Calculated properties

crystal & space group & case & theory & remark & result & measured \\
\hline
tetragonal ZrIn3 & I4/mmm & (001) plane strained biaxially by +2.4%, remaining dimensions unchanged & LDA & - & computed band gap 0.00 eV & - \\
monoclinic BiInS3 & P2_1/m & - & HSE06 & - & computed band gap 1.96 eV & BiInS3 (Pnma): band gap = 1.3 eV (film, 500 nm, optical absorption) \\
tetragonal LaHfRh2 & P4/mmm & - & HSE06 & without LO-TO splitting & highest zone-center phonon 173 cm-1 & - \\
trigonal Cd2Ga2S5 & P-3m1 & keeping the Mg2Ga2S5 lattice & r2SCAN+D3(BJ) & - & computed smallest direct gap 1.202 eV & - \\
trigonal CdZn5S5Se & P3m1 & - & PBEsol & without LO-TO splitting & highest zone-center phonon 342 cm-1 & - \\
tetragonal CaZnPN & P4/nmm & - & PBEsol & without LO-TO splitting & highest zone-center phonon 909 cm-1 & - \\
tetragonal AgMg2GaSe4 & I-42m & - & r²SCAN & - & elastic constant C33 62.89 GPa; elastic constant C44 24.58 GPa; Poisson's ratio (Hill average) 0.351; longitudinal speed of sound in a polycrystal 4.172 km/s; transverse speed of sound in a polycrystal 1.997 km/s; elastic Debye temperature 227.1 K & - \\
orthorhombic HfGeO4 & Pmmm & - & PBEsol & without LO-TO splitting & highest zone-center phonon 885 cm-1 & - \\